{"compound": "Bi2Na2O2SSe", "space_group": "P4mm", "method": "DFT (LDA)", "V/N [A^3/atom]": 18.6}
{"compound": "Ba4LiB3N6", "space_group": "Im-3m", "method": "SCAN", "V/N [A^3/atom]": 17.2}
{"compound": "Zr2CuN", "space_group": "R-3m", "method": "DFT (PBEsol)", "V/N [A^3/atom]": 15.0}
{"compound": "TaSbO", "space_group": "P21/c", "method": "DFT (PBEsol)", "V/N [A^3/atom]": 17.4}
{"compound": "PbBr2", "space_group": "P3m1", "method": "rVV10", "V/N [A^3/atom]": 35.5, "lab value": "PbBr2 (Pnma): volume = 30.34 Å³/atom (diffraction)"}
{"compound": "La2S3", "space_group": "P-3m1", "method": "DFT (r2SCAN)", "V/N [A^3/atom]": 26.9, "lab value": "La2S3 (Pnma): volume = 25.78 Å³/atom (diffraction)"}
{"compound": "ZnCN2", "space_group": "R-3m", "method": "DFT (LDA)", "V/N [A^3/atom]": 10.0, "lab value": "ZnCN2 (I-42d): volume = 13.16 Å³/atom (293 K, diffraction)"}
{"compound": "Al2CuSc", "space_group": "C2/m", "method": "hybrid DFT (HSE06)", "V/N [A^3/atom]": 16.5}